First-principles data

Crystal & Space group & System & measured & Method & Atomic volume [A^3/atom] \\
\hline
As$_{3}$O$_{14}$PSi$_{2}$ & P1 & - & - & MACE-MPA-0 (machine-learned potential) & 10.9 \\
Ag$_{3}$Pt & Pm$\bar{3}$m & - & - & DFT-r2SCAN & 16.7 \\
GaIn$_{2}$Sb$_{3}$ & Cc & under biaxial strain of -1% in the (010) plane & - & DFT-r2SCAN & 32.5 \\
ordered Sn$_{0.5}$Si$_{0.5}$O$_{2}$ & I$\bar{4}$ & - & - & revPBE & 18.1 \\
Hf$_{3}$O$_{8}$W & C222 & - & - & DFT-r2SCAN & 13.5 \\
In$_{3}$O$_{6}$Sc & R3 & under biaxial strain of +1.5% in the (0001) plane & - & PET-OMat-S (machine-learned potential) & 13.1 \\
α-quartz SiO2 & P3221 & +1.5% biaxial strain in the (11-20) plane & unstrained SiO2 (P3221): volume = 12.56 Å³/atom (298 K, diffraction) & Tersoff (force field) & 14.0 \\
ordered Si$_{0.5}$Sn$_{0.5}$ & P6$_{3}$mc & - & - & PET-OMat-S (machine-learned potential) & 28.0 \\
Co$_{3}$PtSi$_{4}$ & R3 & - & - & DFT (LDA) & 11.3 \\
Ge$_{2}$LaPd$_{2}$ & I4/mmm & - & - & PET-OMat-S (machine-learned potential) & 19.9 \\
ordered Sn$_{0.125}$Ge$_{0.875}$ & P$\bar{4}$3m & - & - & DFT (LDA) & 23.6 \\
O$_{6}$PbSrTi$_{2}$ & P4mm & uniaxial strain ε = -3% along [110] & - & WC & 12.0 \\